Calculated properties

Bi2Sb4Te9 (#164) was studied in PET-MAD-S 1.6+D3(BJ) (machine-learned potential), where its volume equals 33.6 Å³ per atom.
Within PBE+D3(BJ), BiI (Pm-3m) is found to have a volume of 31.5 Å³ per atom. As measured, BiI (C2/m) has a volume of 39.31 Å³/atom (diffraction).
EuZnS2 (#166) was studied in MACE-MPA-0 (machine-learned potential), where its volume equals 21.0 Å³ per atom.
Within PET-OMat-S (machine-learned potential), Zn2AsI (#160) (under biaxial strain of +2% in the (0001) plane) is found to have a volume of 30.7 Å³ per atom.
HfVNb2N4 (P2/m) (-1.6% biaxial strain in the (100) plane) was studied in PET-OMAD-S (machine-learned potential), where its volume equals 10.1 Å³ per atom.
Within PBEsol, MgLuIn3Tl3 (#115) (under biaxial strain of -0.5% in the (001) plane) is found to have a volume of 24.6 Å³ per atom.
Within PBEsol, SiGe (#53) (under biaxial strain of -3% in the (001) plane) is found to have a volume of 20.6 Å³ per atom.
Y3ScCu4 (#229) (under biaxial strain of -0.5% in the (111) plane) was studied in r2SCAN, where its volume equals 19.7 Å³ per atom.